compound  space group  case  experiment  method  remark  result
monoclinic LiAgGeS3  No. 4  -  -  r2SCAN+D3(BJ)  doubtful: it includes the strain energy of another functional's geometry  formation energy -0.72 eV/atom
gray As  -  at 2 GPa, starting from the C2/m structure  As (R-3m) at ambient pressure: volume = 21.53 Å³/atom (diffraction)  optB88-vdW  -  volume 22.8 Å³/atom
CoAl3  Pm-3m  +1.2% uniaxial strain along [111]  -  SevenNet-l3i5 (machine-learned potential)  -  lowest optical phonon at the zone centre (negative if imaginary) 127.6 cm⁻¹
orthorhombic Al4P3As  No. 38  -  -  DFT-r2SCAN  -  formation energy -0.71 eV/atom
trigonal Cr2WVN4  No. 156  -  -  DFT-PBEsol  -  formation energy -0.80 eV/atom
cubic HfPtSi  No. 216  biaxially strained by +2% in the (110) plane  -  DFT-PBE  -  energy relative to the unstrained cell 12.16 meV/atom; mean in-plane stress, positive in tension 5.055 GPa
Ga5P3As2  R3m  +0.5% uniaxial strain along [0001]  -  GFN1-xTB (tight binding)  -  energy relative to the unstrained cell 0.192 meV/atom; uniaxial stress, positive in tension 0.536 GPa
rhombohedral CsGa7  No. 166  uniaxial strain ∥ [0001]: -1%  -  DFT-r2SCAN  -  mean transverse strain 0.120 %
PbCdTe2  Pmn21  -  -  PET-MAD-S 1.6 (machine-learned potential)  -  lowest optical phonon at the zone centre (negative if imaginary) 27.63 cm⁻¹
monoclinic In2Ga2NAs3  No. 6  -  -  PET-OMat-S (machine-learned potential)  -  bulk modulus 61 GPa
monoclinic Ti3VC2N2  No. 8  biaxially strained by -1.2% in the (001) plane  -  DFT-PBEsol  -  longest distance from V to its first shell of neighbours 2.145 Å; strain normal to the (001) plane 0.661 %
hexagonal Lu2Sc2Si3  No. 187  -  -  DFT-PBEsol  -  formation energy -0.34 eV/atom
ReSSe  -  2D form, at the lattice parameters of WSSe  -  DFT-PBE  doubtful  work function 4.01 eV
triclinic InGa2Al3As2P4  No. 1  -  -  PET-MAD-S 1.6 (machine-learned potential)  -  formation energy -0.56 eV/atom
orthorhombic Ga3AlPAs3  No. 38  uniaxial strain ∥ [010]: +1.6%  -  DFT (LDA)  -  mean electron effective mass 0.06 m_e
orthorhombic tridymite (SiO2)  No. 20  -  volume = 15.08 Å³/atom (diffraction)  DFT-PBE  -  volume 15.7 Å³/atom